compound & symmetry & method & mean atomic volume [Å^3/atom] & measured \\
\hline
Tl3Bi2O4Br3 & P4/mmm & r2SCANh & 22 & - \\
Li2MnF5 & P-1 & r2SCAN+rVV10 & 11 & Li2MnF5 (C2/c): volume 10.62 Å³/atom (diffraction) \\
Sb4Se3 & R-3m & PBE & 29 & - \\
BaB6 & Pm-3m & r²SCAN & 11 & volume 11.11 Å³/atom (diffraction) \\
Cs2MgTiS4 & Fddd & PBE & 34 & - \\
LaIr3Ge2 & P6/mmm & r²SCAN & 18 & - \\
TaSiCl8 & C2/m & r2SCAN+rVV10 & 27 & - \\
Y4Th3O12 & P1 & r²SCAN & 15 & - \\
Li2HgS2 & I4/mmm & r²SCAN & 26 & - \\
PbSnSeS & Pmn2_1 & r2SCAN+rVV10 & 27 & - \\
Ti2OsIrCu2 & P4mm & PBE & 14 & - \\
AgTe2I & P21 & r2SCAN+rVV10 & 34 & - \\